Computed values

At the GGA-PBEsol level, the (11-20) surface plane of nickeline (NiAs) in P6₃/mmc (7.2 Å thick layer) shows an E_vac − EF of 4.99 eV.
At the GGA-PBEsol level, the (101) surface plane of tetragonal BaFe₂As₂ (11.2 Å thick layer) (remark: doubtful) shows an E_vac − EF of 4.22 eV. In experiments on BaFe2As2 (122-type iron arsenide, I4/mmm), the work function is 1.8 eV ((001) face, photoemission spectroscopy).